DFT results

ordered Mo0.75W0.25S2 (space group No. 187) / optB88-vdW / electron effective mass m*: 0.69 m₀
Pb3Sn2O7 (space group Cmcm) / mBJ / electron effective mass m*: 1.02 m₀
aluminum niobate (AlNbO4) (space group No. 115), pressurized to 5 GPa / MS2 (remark: doubtful) / electron effective mass m*: 0.71 m₀
InGaAlN3 (space group Cm) / GGA-PBEsol / electron effective mass m*: 0.16 m₀
ordered In0.5Ga0.5P (space group No. 156) / GGA-PBEsol / electron effective mass m*: 0.09 m₀; vs measured: In0.5Ga0.5P (alloy, F-43m): electron mass 0.092 m_e (film, optically detected cyclotron resonance)
Mg2ZnO3 (space group No. 187), -1% isotropic strain within the (0001) plane / mBJ / electron effective mass m*: 0.44 m₀
Al3GaAs4 (space group P-43m), +1.5% biaxial strain in the (111) plane / r²SCAN / electron effective mass m*: 0.15 m₀
ScIn2GaO6 (space group No. 146) / DFT-LDA / electron effective mass m*: 0.29 m₀
BaSrZr2O6 (space group No. 160) / rSCAN / electron effective mass m*: 0.53 m₀
MnS (space group Cmc21), +4.5% shear strain between [100] and [010] / GGA-PBEsol (remark: doubtful) / electron effective mass m*: 2.02 m₀
WMoO4 (space group Cm), at 1 GPa / r2SCAN+rVV10 (remark: doubtful) / electron effective mass m*: 0.64 m₀
CaMg2Bi2 (space group No. 164) / GGA-PBE / electron effective mass m*: 0.04 m₀
Ba2SrSn3O9 (space group No. 164) / GGA-PBE / electron effective mass m*: 0.14 m₀
SrCa2F6 (space group No. 139), +2% isotropic strain within the (001) plane / GGA-PBEsol / electron effective mass m*: 0.54 m₀
ZnHfO3 (space group No. 161) / GGA-PBEsol / electron effective mass m*: 0.39 m₀
tin dioxide (SnO2) (space group No. 154) / GGA-PBEsol / electron effective mass m*: 0.31 m₀; vs measured: SnO2 (P42/mnm): electron mass 0.3 m_e (density-of-states)
BaTiO2S (space group No. 6), -0.8% strain applied along the [010] axis / GGA-PBEsol (remark: doubtful) / electron effective mass m*: 1.01 m₀
ZnTeO4 (space group No. 216) / GGA-PBE / electron effective mass m*: 0.44 m₀
K2NiF4-type dicalcium silicate (space group No. 139), +1% isotropic strain within the (110) plane / vdW-DF-cx / electron effective mass m*: 0.63 m₀
molybdenum ditelluride (MoTe2), 2D sheet, biaxially strained in plane by +1% / GGA-PBE / electron effective mass m*: 0.52 m₀
In5AlP6 (space group Pm), -1% biaxial strain in the (001) plane / GGA-PBE / electron effective mass m*: 0.07 m₀
orthorhombic zinc germanium nitride, -1.5% isotropic strain within the (001) plane / GGA-PBEsol / electron effective mass m*: 0.19 m₀
Sr2MgB2O6 (space group No. 12), +0.75% isotropic strain within the (010) plane / GGA-PBE / electron effective mass m*: 0.47 m₀
t-hafnia, -1.2% isotropic strain within the (100) plane / GGA-PBEsol / electron effective mass m*: 0.77 m₀
Lu2F3Cl3 (space group No. 187) / BLYP / electron effective mass m*: 1.01 m₀
La2FeAlO6 (space group No. 148), +1.2% strain applied along the [1-100] axis / GGA-PBEsol (remark: doubtful) / electron effective mass m*: 2.03 m₀
paraelectric lithium niobate, pressurized to 16 GPa / GGA-PBE / electron effective mass m*: 0.61 m₀
YIn5N6 (space group No. 12), lattice fixed to that of YSc5N6 / rev-vdW-DF2 / electron effective mass m*: 0.12 m₀
InAlO3 (space group No. 9), +3% [010] uniaxial strain, lateral dimensions fixed / PBE+D3 / electron effective mass m*: 0.37 m₀
Mg5Zn2O7 (space group No. 12), +4.5% [010] uniaxial strain, lateral dimensions fixed / r²SCAN / electron effective mass m*: 0.32 m₀
Cd2SSe (space group I212121), +2% biaxial strain in the (001) plane / r²SCAN / electron effective mass m*: 0.12 m₀
calcium nitride fluoride (Ca2NF) (space group No. 164) / PBE+D3(BJ) / electron effective mass m*: 0.37 m₀